First-principles data

B$_{2}$PS in P-3m1 / r2SCAN+rVV10 / volume: 13 Å³ per atom
Zn$_{2}$Ni$_{2}$O$_{5}$ (zinc nickel oxide) in C2/m / r2SCAN+U / volume: 10 Å³ per atom
RhVS$_{4}$ (rhodium vanadium sulfide) in C222$_{1}$ / r2SCAN+rVV10 / volume: 18 Å³ per atom
Bi-V, no spin / r2SCAN+rVV10 / volume: 31 Å³ per atom [observed: Bi (R-3m): volume = 35.38 Å³/atom (diffraction)]
CsCr$_{2}$OsO$_{6}$ (cesium chromium osmium oxide) in P6$_{3}$22 / r2SCAN+U / volume: 16 Å³ per atom
SrZnSb$_{3}$ (strontium zinc antimonide) in C2/m / r²SCAN / volume: 29 Å³ per atom
RbBC7 in P-6m2 / r2SCAN+rVV10 / volume: 14 Å³ per atom
ScTaON$_{2}$ in C2/m / r²SCAN / volume: 12 Å³ per atom
YCu$_{5}$S$_{4}$ (yttrium copper sulfide) in C2/m / r2SCAN+rVV10 / volume: 16 Å³ per atom
Na$_{2}$Ba$_{2}$Ag$_{2}$Pb$_{3}$Bi$_{2}$Te$_{7}$ in P3m1 / r2SCANh / volume: 36 Å³ per atom
BaSnRuO$_{5}$ (barium tin ruthenium oxide) in Pbam / r²SCAN / volume: 15 Å³ per atom
Sn$_{2}$VO$_{4}$F in P-1 / r2SCAN+rVV10 / volume: 12 Å³ per atom
Ni$_{2}$O(SO$_{4}$)$_{2}$·9H$_{2}$O in P1 / r2SCAN+rVV10 / volume: 8 Å³ per atom
FeSc$_{2}$RuTe$_{6}$ (iron scandium ruthenium telluride) in P4/mmm / r2SCAN+rVV10 / volume: 24 Å³ per atom
Mn$_{3}$Fe$_{3}$Si$_{2}$P in P-62m / r²SCAN / volume: 12 Å³ per atom
CaZrSe$_{3}$ (calcium zirconium selenide) in Pnma / r²SCAN / volume: 25 Å³ per atom
MoS in P63/m / r2SCAN+rVV10 / volume: 20 Å³ per atom
Sr3ZrSe5 in P-6m2 / r²SCAN / volume: 31 Å³ per atom
ZnGa$_{2}$SiS$_{6}$ in Pna2$_{1}$ / r2SCAN+rVV10 / volume: 21 Å³ per atom
ZrCo3Ge3 in C2/m / r²SCAN / volume: 14 Å³ per atom
NiCo$_{5}$O$_{12}$ (nickel cobalt oxide) in C2/m / r2SCAN+U+rVV10 / volume: 10 Å³ per atom
Mn$_{5}$Al$_{2}$Si$_{3}$ (manganese aluminum silicide) in P4/mmm / r²SCAN / volume: 13 Å³ per atom
HfVB4 in Pbam / r²SCAN / volume: 9 Å³ per atom
ordered Hg$_{0.4}$Cd$_{0.6}$Se in P3m1 / r2SCAN+rVV10 / volume: 29 Å³ per atom